Calculated properties

Compound  Space group  System  Method  Remark  Calculated band gap Eg [eV]  measured
Sr2CoN2O8  C2/m  at p = 8 GPa  PBEsol  doubtful: the gap is so narrow that the bands may be crossed or inverted  0.05  -
Sb2S2Se  Immm  -  r2SCAN  doubtful: the gap is so narrow that the bands may be crossed or inverted  0.06  Sb2S2Se (alloy, Pnma): band gap 1.42 eV (film, optical transmission)
CBr3F3Ge  C2/m  at p = 4 GPa  LDA  -  3.10  -
LaSc6InN8  C2/m  -  WC  -  0.00  -
MoTe2 (molybdenum(IV) telluride)  -  sheet, biaxial strain ε∥ = +0.8%  PBEsol+DMFT  -  0.00  -
GeBi6Te10  R-3m  biaxial ε∥ = -2.4%, (0001) plane  HSE06+D3(BJ)  -  1.11  -
CaMg2MnSe4  Fmmm  -  MN15  -  4.03  -
chalcopyrite zinc tin diarsenide  I-42d  uniaxial strain ε = +1.6% along [110]  HSE06  -  0.61  unstrained ZnSnAs2 (I-42d): band gap 0.7 eV (polycrystal, thermal gap from Arrhenius slope of high-temperature conductivity)
ordered Hf0.5Zr0.5TiAs  I4mm  -  SCAN  -  0.00  -
Ti6CrNi5  Cmmm  -  HISS  -  0.00  -
Sr3AsClBr2  P4/mmm  -  revPBE0  -  3.09  -
SrNiMnGe2  I-4m2  -  SCAN  -  0.00  -